First-principles data

ordered Hf0.25Zr0.75O2 (Amm2), +1.5% strain applied along the [100] axis / GGA-PBE / calculated direct gap E_g,dir: 4.153 eV
MgZnO2 (P3m1), -1.5% uniaxial strain along [11-20] / PBE0 / calculated direct gap E_g,dir: 4.192 eV; vs experimental value: MgZnO2 (alloy, P63mc): band gap = 4.5 eV (film)
rhombohedral Ba2BiTaO6 / WC / calculated direct gap E_g,dir: 2.583 eV; vs experimental value: Ba2BiTaO6 (R-3): band gap = 3.2 eV (film, 40 nm, optical absorption)
InS, sheet, +0.75% biaxial strain in its plane / PBE0@PBE / calculated direct gap E_g,dir: 3.405 eV